Calculated properties

Compound, Space group, System, Functional, Remark, ω_max(Γ) [cm^-1], expt.
In2Cu3Li, "P-3m1, No. 164", -, PET-MAD-S 1.6 (machine-learned potential), without LO-TO splitting, 314, -
Mg2AsF, "R3m, No. 160", -, DFT-PBE, without LO-TO splitting, 383, -
BN, -, 2D form, PET-OMAD-S+D3(BJ) (machine-learned potential), without LO-TO splitting, 1342, -
HfLa2BaO6, "R32, No. 155", -, MACE-MPA-0 (machine-learned potential), without LO-TO splitting, 666, -
GaAlO3, "R32, No. 155", -, DFT-PBE, without LO-TO splitting, 681, -
SiO2, P6222, +1% uniaxial strain along [0001], Vashishta (force field), without LO-TO splitting, 588, "unstrained SiO2 (rutile (stishovite), P42/mnm): highest zone-centre phonon 967 cm⁻¹ (Raman scattering)"
ZnEr, "Pm-3m, No. 221", at the lattice parameters of LaZn, CHGNet 0.3.0 (machine-learned potential), without LO-TO splitting, 63, -
CuBr, Pa-3, at 4 GPa, DFT-PBEsol, without LO-TO splitting, 224, "CuBr (F-43m) at ambient pressure: highest zone-centre phonon 135 cm⁻¹ (77 K, inelastic neutron scattering)"
Si3C, "P-4m2, No. 115", "+3.6% biaxial strain in (001), no Poisson relaxation", DFT (r2SCAN), without LO-TO splitting, 584, -
alpha-Sn, "Fd-3m, No. 227", -, DFT (r2SCAN), without LO-TO splitting, 191, "Sn (alpha (diamond cubic), Fd-3m): highest zone-centre phonon 196.7 cm⁻¹ (film, 300 K, Raman mapping)"
β-SnS, -, "uniaxial strain ∥ [001]: +1.6%, transverse dimensions constant", rev-vdW-DF2, without LO-TO splitting, 235, -
Cs2FI, "P4/mbm, No. 127", -, DFT-PBEsol, without LO-TO splitting, 190, -
ordered Sn0.5Ge0.5Te, -, "2D form, both in-plane lattice constants changed by +2%", DFT-PBEsol, without LO-TO splitting, 187, -
TiCdCu2S4, "I-42m, No. 121", "-2.25% biaxial strain in (110), no Poisson relaxation", PET-MAD-S 1.6 (machine-learned potential), without LO-TO splitting, 423, -
InAgCl4, "C2/m, No. 12", "+1.5% biaxial strain in (100), no Poisson relaxation", PBE+D3(BJ), without LO-TO splitting, 276, -
InYN2, "P4/mmm, No. 123", -, PET-MAD-S 1.6 (machine-learned potential), without LO-TO splitting, 462, -
ordered GaP0.2As0.4Sb0.4, "R3m, No. 160", -, PET-OMAD-S (machine-learned potential), without LO-TO splitting, 342, -
GaP, -, at the lattice parameters of InP, DFT-PBE, without LO-TO splitting, 252, "unstrained GaP (zincblende, F-43m): highest zone-centre phonon 365 cm⁻¹ (quoted experimental phonon frequency)"
IrLiCs2C6N6, "Fm-3m, No. 225", (001) plane strained biaxially by +1.2%, DFT-PBEsol, without LO-TO splitting, 2219, -
AsGa2N3, "Imm2, No. 44", -, DFT-PBEsol, without LO-TO splitting, 668, -
Sn2CdAu, "P-6m2, No. 187", -, SevenNet-l3i5 (machine-learned potential), without LO-TO splitting, 117, -
NaAsF6, "Fm-3m, No. 225", at the lattice parameters of NaSbF6, DFT-PBEsol, without LO-TO splitting, 658, -
AlYN2, "P4/mmm, No. 123", -, DFT-PBE, without LO-TO splitting, 593, -
2H-GaCuO2, -, "+1.6% biaxial strain in (0001), no Poisson relaxation", DFT-PBE, without LO-TO splitting, 696, "unstrained GaCuO2 (rhombohedral delafossite, R-3m): highest zone-centre phonon 729 cm⁻¹ (Raman spectroscopy)"